r2SCAN run on W3Ta (Pm-3n) finished: volume = 16.7 A^3/atom
MACE-MPA-0 (machine-learned potential) run on PtSi2 (Fm-3m) finished: volume = 16.4 A^3/atom
HISS run on TaMnFeSn (F-43m) finished: volume = 13.8 A^3/atom
PBEsol run on MgHgSi2P4 (I-4) finished: volume = 20.8 A^3/atom
r²SCAN+rVV10 run on BSe (R-3m), -1% biaxial strain parallel to (0001) finished: volume = 16.0 A^3/atom
WC run on Mg6In2N (Fm-3m) finished: volume = 19.1 A^3/atom
HISS run on CoPt (Pmma) (remark: not the ground state) finished: volume = 14.3 A^3/atom [observed: CoPt (P4/mmm): volume 13.34 Å³/atom (diffraction)]
LDA run on Ag2HgGeS3Te (Cm), +3% biaxial strain in the (001) plane finished: volume = 23.8 A^3/atom